Calculated properties

| Crystal | Space group | Case | Theory | Result | experimental value |
|---|---|---|---|---|---|
| LaNb(PO4)2(SO4) | No. 9 | - | r²SCAN+rVV10 | bulk modulus 60 GPa | - |
| AgCdVO4(121) slab | No. 62 | - | DFT (r2SCAN) | surface energy σ 0.67 J m⁻² | - |
| scheelite-type strontium molybdate | No. 88 | V_O⁰ defect, O-rich | hybrid DFT (HSE06) | formation energy E_f 5.02 eV | - |
| wurtzite-derived Zn3MoN4 | - | - | the study of doping limits (r²SCAN, against HSE06's band edges) | n-type pinning energy below the CBM 0.05 eV; lowest Fermi level attainable by p-type doping, referenced to the VBM 0.99 eV | - |
| In2GeSe4 | No. 23 | - | r²SCANh | ΔH_f -0.49 eV per atom | - |
| Ca2NiGe2 | No. 12 | - | r²SCAN+rVV10 | ΔH_f -0.65 eV per atom | - |
| LiCu2Ge | No. 225 | - | DFT (r2SCAN) | volume per atom 12.4 Å³/atom | volume = 12.78 Å³/atom (diffraction) |
| Ta2Rh5Ge | No. 55 | - | DFT (r2SCAN) | mean E_vac for a set of vacancies 0.61 eV | - |